Calculated properties

orthorhombic ordered W$_{0.75}$Mo$_{0.25}$Se$_2$ (Pmm2, orthorhombic), -1.5% (010) biaxial strain; rev-vdW-DF2; volume 20.1 Å³/atom
trigonal magnesium zinc cadmium selenide Mg$_3$Zn$_2$CdSe$_6$ (P31m, trigonal); PBEsol+U; volume 25.2 Å³/atom
trigonal ordered InTe$_{0.5}$Se$_{0.25}$S$_{0.25}$ (P3m1, trigonal); LDA; volume 30.4 Å³/atom
6H-ZnS (P6$_3$mc, hexagonal), -1.5% (0001) biaxial strain; Stillinger-Weber (force field); volume 19.5 Å³/atom; vs expt.: unstrained ZnS (10-layer polytype, P63mc): volume 19.76 Å³/atom (diffraction)
trigonal magnesium zinc sulfide MgZn$_2$S$_3$ (P3m1, trigonal); r2SCAN; volume 20.6 Å³/atom
PtTe2 (P-3m1); optB86b-vdW; volume 25.1 Å³/atom; vs expt.: volume 24.43 Å³/atom (diffraction)
SiGe (R-3m); r2SCAN; volume 21.4 Å³/atom
rhombohedral FeF3 (R-3c); SevenNet-0 (machine-learned potential) (remark: not the ground state); volume 14.1 Å³/atom; vs expt.: volume 12.98 Å³/atom (diffraction)